Computed values

Calculations on intermetallic WRe (Cmmm) (under 16 GPa) with EAM (force field) yield an enthalpy per atom referenced to the CsCl-type polymorph of -319.2 meV per atom.

With DFT-r2SCAN, we obtain for MgHgS2 (R3m) (-3% biaxial strain in the (0001) plane) (remark: without LO-TO splitting) a maximum zone-center phonon frequency (no LO-TO splitting) of 351 cm⁻¹.

Calculations on InSbSeTe2 (Imm2) ((001) biaxial strain, ε = -1.2%) with LAK yield a density of states N(E) averaged over approximately EF ± 0.2 eV of 0.364 states/eV per atom.

Calculations on zirconium titanium molybdenum selenide (Zr2TiMoSe8) (P2/m) with rev-vdW-DF2 yield an E_form of -1.0 eV atom⁻¹.

With DFT-PBE, we obtain for BC2N (Pmm2) (-2.25% biaxial strain in the (100) plane, other dimensions held) (remark: without LO-TO splitting) a maximum zone-center phonon frequency (no LO-TO splitting) of 1286 cm⁻¹.

Calculations on hafnium tantalum niobium nitride (HfTaNb4N6) (P3m1) with DFT-PBE yield an E_form of -1.2 eV atom⁻¹.

Experimentally, SrHfO3 (Pnma) has a band gap of 6.1 eV (film, spectroscopic ellipsometry). With DFT-PBE, we obtain for tetragonal SrHfO3 (I4/mcm) a theoretical smallest direct gap of 4.238 eV.

With LAK, we obtain for hafnium titanium tantalum silicide (HfTiTa2Si8) (Pm) (remark: doubtful: it includes the strain energy of another functional's geometry) an E_form of -0.3 eV atom⁻¹.

Calculations on MgCd2HgSe4 (Cm) with MACE-MPA-0+D3(BJ) (machine-learned potential) yield an E_form of -0.6 eV atom⁻¹.

Calculations on MgCdZnO3 (Cm) (+1.5% shear strain between [010] and [001]) with SevenNet-l3i5 (machine-learned potential) (remark: without LO-TO splitting) yield a maximum zone-center phonon frequency (no LO-TO splitting) of 524 cm⁻¹.

Calculations on potassium lithium tantalum oxide (KLiTa2O6) (Pmm2) (+0.8% uniaxial deformation along [010]) with MACE-MPA-0 (machine-learned potential) yield a V/N of 13 A^3/atom.

With DFT-PBEsol, we obtain for Ni2GeSi (Pmn21) (remark: doubtful) a density of states N(E) averaged over approximately EF ± 0.2 eV of 0.317 states/eV per atom.